First-principles data

When hcp magnesium is calculated with WC, the volume is 22.5 Å³/atom. When it is measured, the volume is 23.79 Å³/atom (diffraction).
We ran revTPSS on fluorite-type AuIn2 and found that its volume is 23.3 Å³/atom. Experiment gives it a volume of 22.91 Å³/atom (diffraction).
We ran DFT-PBE on pyrite-type ruthenium disulfide and found that its volume is 15.0 Å³/atom. When it is measured, the volume is 14.72 Å³/atom (diffraction).
We ran DFT-r2SCAN on body-centered cubic rubidium and found that its volume is 94.9 Å³/atom. Experiment gives it a volume of 88.56 Å³/atom (90 K, diffraction).
When half-Heusler LiCdAs is calculated with r2SCAN+rVV10, the volume is 20.5 Å³/atom.
We ran DFT-PBEsol on clausthalite (lead selenide) (under uniaxial strain of +4.5% in the [001] direction) and found that its volume is 29.4 Å³/atom. When unstrained PbSe (Fm-3m) is measured, the volume is 28.67 Å³/atom (298 K, diffraction).
When GaAl2As3 (No. 44) is calculated with GFN1-xTB (tight binding), the volume is 22.4 Å³/atom.
When Ti2CN (P4/mmm) is calculated with DFT-r2SCAN, the volume is 9.8 Å³/atom.
When NbSiAs (No. 129) is calculated with DFT-PBEsol, the volume is 15.8 Å³/atom. When it is measured, the volume is 16.04 Å³/atom (diffraction).
When B1 lithium chloride is calculated with PET-OMAD-S (machine-learned potential), the volume is 16.2 Å³/atom. In the lab, it shows a volume of 17.00 Å³/atom (diffraction).
We ran DFT (LDA) on Ga2AlP3 (No. 156) and found that its volume is 20.1 Å³/atom.
We ran DFT (LDA) on β-strontium cyanamide (No. 166) (ε_biax = -0.8% in the (0001) plane) and found that its volume is 16.2 Å³/atom. In experiments on unstrained SrCN2 (R-3m), the volume is 17.12 Å³/atom (293 K, diffraction).
We ran DFT-PBEsol on D03 TaW3 and found that its volume is 16.1 Å³/atom.
We ran PET-OMAD-S+D3(BJ) (machine-learned potential) on GaAlN2 (R3m) (+0.5% uniaxial strain along [1-100]) and found that its volume is 10.8 Å³/atom.
We ran DFT-r2SCAN on Sr2ZnP2 (I4/mmm) and found that its volume is 29.7 Å³/atom.
We ran DFT-PBE on gold (No. 225) (ε_biax = -1% in the (001) plane) and found that its volume is 18.2 Å³/atom. As measured, unstrained Au (Fm-3m) has a volume of 16.88 Å³/atom (293 K, diffraction).